| Compound | Symmetry | System | Method | Remark | Formation energy [eV per atom] | lab value |
|---|---|---|---|---|---|---|
| Pb5Se3Te2 | Immm, #71 | - | PET-OMat-S (machine-learned potential) | - | -0.49 | - |
| CaZr2TeO8 | Cmmm, #65 | - | DFT-PBEsol | - | -2.63 | - |
| Cd2Hg4S3Se3 | Cm, #8 | - | AM05 | - | -0.38 | - |
| Sr3SnGe2F18 | R32, #155 | - | hybrid DFT (HSE06) | - | -3.20 | - |
| V4Co3Os | Im-3m, #229 | - | OFR2 | doubtful: it includes the strain energy of another functional's geometry | -0.20 | - |
| Fe2Co2Pd4AsP3 | Fmm2, #42 | - | MACE-MPA-0 (machine-learned potential) | - | -0.51 | - |
| Zr6N | P-31m, #162 | - | PET-OMat-S (machine-learned potential) | - | -0.54 | - |
| Hf10ZrTiSn4Ge2 | Imm2, #44 | - | SevenNet-0 (machine-learned potential) | - | -0.47 | - |
| W2STe3 | Pm, #6 | 2D sheet, number of layers: 1 | rev-vdW-DF2 | - | -0.20 | - |
| Li2OsCl6 | R-3, #148 | - | TM | doubtful: it includes the strain energy of another functional's geometry | -1.15 | - |
| VPt8 | I4/mmm | - | r2SCAN+rVV10 | - | -0.30 | - |
| HfZr3Se4H8 | R3m, #160 | - | DFT (r2SCAN) | - | -0.91 | - |
| BaSrAgSbO6 | I-4 | - | hybrid DFT (HSE06) | - | -1.67 | - |
| Ba6AlGa3Ge2Si2 | P1, #1 | - | DFT (r2SCAN) | - | -0.60 | - |
| CsRb2I3Br6 | C2/m | - | PBEsol+D3(BJ) | doubtful: it includes the strain energy of another functional's geometry | -1.58 | - |
| Ag4Cu | I4/m, #87 | - | DFT (LDA) | doubtful: it includes the strain energy of another functional's geometry | 0.09 | - |
| Cs5AuAs2 | R-3m, #166 | - | DFT-PBEsol | - | -0.42 | - |
| ZrPtSe2Te2 | Cm, #8 | 2D sheet, number of layers: 1 | DFT (LDA) | doubtful: it includes the strain energy of another functional's geometry | -0.65 | - |
| Ca3Mg4La | P4/mmm, #123 | - | DFT (r2SCAN) | - | -0.08 | - |
| MgHgZn2S4 | R3m, #160 | - | hybrid DFT (HSE06) | - | -0.92 | - |
| In3Se4 | R-3m | - | r2SCAN+D3(BJ) | - | -0.66 | - |
| Mn2Fe2Ni3 | I4mm | - | MACE-MPA-0 (machine-learned potential) | - | -0.01 | - |
| La2AgCu | Pmn21 | - | DFT-PBEsol | - | -0.17 | - |
| Cs2CuAuCl6 | I4/mmm, #139 | - | PBEsol+D3(BJ) | - | -1.35 | - |
| HfNb2Si2 | P4/mbm, #127 | - | DFT (LDA) | doubtful: it includes the strain energy of another functional's geometry | -0.79 | - |
| Ba2Mg6Sn3 | P-62m, #189 | - | DFT (r2SCAN) | - | -0.43 | - |
| ZnCdSn2S2Cl4 | C2/m, #12 | - | r2SCAN+rVV10 | - | -1.07 | - |
| La2Sb | P4/nmm, #129 | - | PET-OMat-S (machine-learned potential) | - | -0.87 | La2Sb (I4/mmm): formation enthalpy -293.8 kJ/mol (300 K, direct-reaction isoperibol calorimetry) |
| Sc3TiNi3Pd | C2/c, #15 | - | PET-OMat-S (machine-learned potential) | - | -0.52 | - |
| Y2PtAg | P4/mmm, #123 | - | r2SCAN+SOC | - | -0.82 | - |
| CsKPdH2 | I4mm, #107 | - | DFT (LDA) | doubtful: it includes the strain energy of another functional's geometry | -0.28 | - |
| Hf2FeIr2CuGa2 | P-4m2, #115 | - | MACE-MPA-0 (machine-learned potential) | - | -0.57 | - |